DFT results

At the PBEsol level, a sheet of GeBi2Te4 shows a lowest q = 0 optical phonon frequency ν_opt (minus sign if imaginary) of 28.87 1/cm.
At the PET-OMat-S (machine-learned potential) level, a 2D sheet of PtAsF (+0.75% in-plane uniaxial strain perpendicular to the shortest lattice vector) shows a lowest q = 0 optical phonon frequency ν_opt (minus sign if imaginary) of 155.9 1/cm.
At the PET-OMat-S (machine-learned potential) level, ZrPb4Ge5 (I-4) shows a lowest q = 0 optical phonon frequency ν_opt (minus sign if imaginary) of 23.77 1/cm.
At the PBEsol level, CuPt-ordered In0.5Ga0.5Sb (R3m) (+0.75% (0001) biaxial strain) shows a lowest q = 0 optical phonon frequency ν_opt (minus sign if imaginary) of 35.46 1/cm.
According to GFN1-xTB (tight binding), ZrSi5N8 (I-4) has a lowest q = 0 optical phonon frequency ν_opt (minus sign if imaginary) of 108.8 1/cm.
According to PBE+D3(BJ), ordered W0.5Mo0.5S1.5Te0.5 (P3m1) (-3% (0001) biaxial strain) has a lowest q = 0 optical phonon frequency ν_opt (minus sign if imaginary) of 37.04 1/cm.
At the MEAM (force field) level, Mn2FeCo (Pmm2) shows a lowest q = 0 optical phonon frequency ν_opt (minus sign if imaginary) of 111.6 1/cm.
At the PET-OMat-S (machine-learned potential) level, InGaNAs (Pmm2) shows a lowest q = 0 optical phonon frequency ν_opt (minus sign if imaginary) of 84.13 1/cm.
At the PBE level, In3P2As (I-4m2) shows a lowest q = 0 optical phonon frequency ν_opt (minus sign if imaginary) of 54.08 1/cm.
At the PBEsol level, ordered Cd0.5Hg0.5BeS2 (P3m1) (ε_[0001] = +0.75%, uniaxial) shows a lowest q = 0 optical phonon frequency ν_opt (minus sign if imaginary) of 24.96 1/cm.
At the PBEsol level, NbP (I4_1md) shows a lowest q = 0 optical phonon frequency ν_opt (minus sign if imaginary) of 185.5 1/cm.
At the SevenNet-0 (machine-learned potential) level, BeCd3Se2Te2 (P3m1) shows a lowest q = 0 optical phonon frequency ν_opt (minus sign if imaginary) of 21.82 1/cm.
At the PBE+D3(BJ) level, a sheet of Bi2SSeTe shows a lowest q = 0 optical phonon frequency ν_opt (minus sign if imaginary) of 42.69 1/cm.
At the MACE-MPA-0 (machine-learned potential) level, MoSnS4 (P-4m2) (remark: doubtful) shows a lowest q = 0 optical phonon frequency ν_opt (minus sign if imaginary) of 70.97 1/cm.
At the PBEsol level, orthorhombic perovskite BaTiO3 shows a lowest q = 0 optical phonon frequency ν_opt (minus sign if imaginary) of -78.39 1/cm, a one-third of the trace of the high-frequency dielectric tensor of 6.027 and an orientationally averaged refractive index in the long-wavelength limit of 2.455. Experiment gives it a refractive index of 2.395 (orthorhombic, at 589 nm, least principal value). Experiment gives BaTiO3 (P4mm) an electronic permittivity of 5.8 (square of refractive index).
According to PET-MAD-S 1.6+D3(BJ) (machine-learned potential), BeCdSSe (R3m) has a lowest q = 0 optical phonon frequency ν_opt (minus sign if imaginary) of 67.41 1/cm.
According to PBEsol+D3(BJ), CaCd2As2 (P-3m1) has a lowest q = 0 optical phonon frequency ν_opt (minus sign if imaginary) of 68.42 1/cm.
According to PBEsol, ScAl3C3 (P6_3/mmc) ([0001] axis strained by +1%, remaining dimensions unchanged) has a lowest q = 0 optical phonon frequency ν_opt (minus sign if imaginary) of 73.77 1/cm.
According to r2SCAN, In6P5As (C222) (-2.4% biaxial strain in the (001) plane) has a lowest q = 0 optical phonon frequency ν_opt (minus sign if imaginary) of 58.31 1/cm.
According to PBEsol, LaScO3 (P3m1) has a lowest q = 0 optical phonon frequency ν_opt (minus sign if imaginary) of 133.7 1/cm, a one-third of the trace of the high-frequency dielectric tensor of 5.078, an orientationally averaged refractive index in the long-wavelength limit of 2.253 and a ne − no of -0.053. In experiments on LaScO3 (Pnma), the refractive index is 2.15 (film, ellipsometry at 400 nm).
At the PBEsol level, wurtzite GaN (P63mc) (-1.5% biaxial strain in the (11-20) plane) shows a lowest q = 0 optical phonon frequency ν_opt (minus sign if imaginary) of 133.9 1/cm.
According to PET-OMat-S (machine-learned potential), MoSnPt2S8 (C2/m) has a lowest q = 0 optical phonon frequency ν_opt (minus sign if imaginary) of -94.07 1/cm.
At the PBEsol level, LuF3 (P-3m1) ([1-100]–[11-20] shear strain: +3%) shows a lowest q = 0 optical phonon frequency ν_opt (minus sign if imaginary) of 124.5 1/cm, a one-third of the trace of the high-frequency dielectric tensor of 2.473 and an orientationally averaged refractive index in the long-wavelength limit of 1.573. Measurements on unstrained LuF3 (Pnma) find an electronic permittivity of 2.453 (along c, 295 K, polarized infrared reflectance) and a refractive index of 1.525 (at 589 nm, only one index listed).
According to PBEsol, LuIn2Al (P4/mmm) has a lowest q = 0 optical phonon frequency ν_opt (minus sign if imaginary) of 93.67 1/cm.
At the PET-OMAD-S (machine-learned potential) level, ordered Ge0.75Si0.25 (R3m) ((10-10)-plane biaxial strain: -3%, cell clamped out of plane) shows a lowest q = 0 optical phonon frequency ν_opt (minus sign if imaginary) of 55.64 1/cm.
At the PBEsol level, ordered In0.75Ga0.25N (R3m) shows a lowest q = 0 optical phonon frequency ν_opt (minus sign if imaginary) of 61.17 1/cm.
According to optB88-vdW, ordered Zn0.5Hg0.5S (P3m1) (with the lattice vectors of CdHgS2) has a lowest q = 0 optical phonon frequency ν_opt (minus sign if imaginary) of 43.63 1/cm.
According to MACE-MPA-0 (machine-learned potential), InCuO (P-42m) has a lowest q = 0 optical phonon frequency ν_opt (minus sign if imaginary) of -26.18 1/cm.
According to r2SCAN, CSi7 (Pmm2) has a lowest q = 0 optical phonon frequency ν_opt (minus sign if imaginary) of 114.2 1/cm.
At the PBEsol level, ordered Ba0.5Sr0.5Hf0.5Ti0.5O3 (Pmmm) shows a lowest q = 0 optical phonon frequency ν_opt (minus sign if imaginary) of -263.5 1/cm.
According to r2SCAN, CsLaZr2O6 (Amm2) has a lowest q = 0 optical phonon frequency ν_opt (minus sign if imaginary) of -32.41 1/cm.
At the PET-OMat-S (machine-learned potential) level, a 2D sheet of CdI2 (biaxial in-plane strain ε = +0.75%) shows a lowest q = 0 optical phonon frequency ν_opt (minus sign if imaginary) of 45.34 1/cm.